{"formula": "CaAg6Ge2", "sg": "P4/mmm", "xc": "r2SCAN", "bulk modulus [GPa]": 83}
{"formula": "TiS2", "sg": "P63/mmc", "xc": "vdW-DF2", "bulk modulus [GPa]": 38, "measured": "TiS2 (P-3m1): bulk modulus 45.9 GPa (by x-ray diffraction under pressure)"}
{"formula": "CaLaGaSi", "sg": "Amm2", "xc": "PET-OMat-S (machine-learned potential)", "bulk modulus [GPa]": 52}
{"formula": "ScAlTa2O8", "sg": "P2", "xc": "MACE-MPA-0 (machine-learned potential)", "bulk modulus [GPa]": 189}
{"formula": "BeHgZn2Te4", "sg": "R3m", "xc": "PET-OMAD-S (machine-learned potential)", "bulk modulus [GPa]": 48}
{"formula": "Sr3Mn2O5", "sg": "Immm", "xc": "MACE-MPA-0 (machine-learned potential)", "bulk modulus [GPa]": 73}
{"formula": "MgCu2TiTe4", "sg": "I-42m", "xc": "PET-OMat-S+D3(BJ) (machine-learned potential)", "bulk modulus [GPa]": 53}
{"formula": "NbVO4", "sg": "Pmc21", "xc": "PBEsol", "bulk modulus [GPa]": 68}